Task: estimate the vdW-DF-cx result for a neutral P-on-As antisite (site 2 of 3) in In8PAs7 [R3] (32-atom cell, from the pure elements) (remark: doubtful: it includes the strain energy of another functional's geometry).
Answer: formation energy 0.11 eV

Q: What does PBE give for the (11-20) delafossite CuLaO2 surface [R-3m] (3.8 Å film)?
A: The ionization energy is 4.06 eV.

Q: What does PBEsol give for NiPtSi2 [Pmc21]?
A: The volume is 13.3 Å³ per atom.

Task: estimate the PBEsol result for the (010) surface of LiTi2O4 [Imm2] (4.0 Å film).
Answer: mean distance to the nearest neighbour 1.890 Å, distance between the film's outermost nuclei 2.711 Å and shortest distance between two atoms 1.806 Å

Task: estimate the PBE+SOC result for InTe [Fm-3m].
Answer: calculated band gap 0.00 eV
Experiment gives InTe (I4/mcm) a band gap of 0.22 eV (polycrystal, optical absorption).

Task: estimate the PBEsol result for Sr-site La in strontium fluoride (SrF2) [I4/mmm] (under -2.25% of biaxial strain in the (001) plane, 1 in 8) (remark: doubtful: the moment doesn't fit the electron count, so bands are partly filled on this k-mesh).
Answer: net spin moment of the cell 0.643 μB and largest spin moment on one atom 0.120 μB

Q: What does PBE give for the (100) θ-alumina surface [C2/m] (5.7 Å film)?
A: The ionization energy is 7.15 eV.

Q: What does PBEsol give for the (100) surface of WTiSi2 [Imm2] (4.6 Å film)?
A: The calculated band gap is 0.00 eV.